Crystal, Symmetry, Case, experiment, Theory, Remark, Result
VReS2Te2, "P-6m2, #187", -, -, rev-vdW-DF2, -, volume 21.3 A^3/atom
ZrWC2, "P-6m2, #187", -, -, DFT (PBEsol), -, bulk modulus 281 GPa
Ta3MoO8, "Immm, #71", under 20 GPa, -, DFT (PBEsol), -, total magnetic moment per atom 0.10 μB per atom
fluorite-type PtAl2, -, -, volume 17.20 Å³/atom (diffraction), DFT (PBE), -, volume 17.5 A^3/atom
SrTaO3, "Pm-3m, #221", keeping the BaTaO3 lattice, -, DFT (PBE), -, bulk modulus 150 GPa
TaNbN2, "P-6m2, #187", uniaxial [0001] strain of -2%, -, PET-OMAD-S (machine-learned potential), -, E_strain 8.179 meV atom⁻¹; longitudinal stress in uniaxial tension (+) or compression (−) -12.58 GPa
HgZnSe2, "P63mc, #186", -, -, SevenNet-l3i5+D3(BJ) (machine-learned potential), -, enthalpy of formation -0.38 eV per atom
YInN2, "R-3m, #166", -, -, HSE03, -, computed electronic band gap 2.60 eV
LiAuBr2, "R-3m, #166", -, -, DFT (r2SCAN), -, volume 22.7 A^3/atom
CaAl2HfO6, P4/mmm, -, -, DFT (PBE), -, enthalpy of formation -2.87 eV per atom
SnSSe, -, two-dimensional structure, -, DFT (PBEsol), doubtful, conduction band minimum below the vacuum level 5.09 eV
breithauptite (NiSb), "P63/mmc, #194", "+2% [0001] uniaxial strain, lateral dimensions fixed", -, DFT (LDA), -, lowest ω_opt(Γ) (< 0 if imaginary) 133.7 cm-1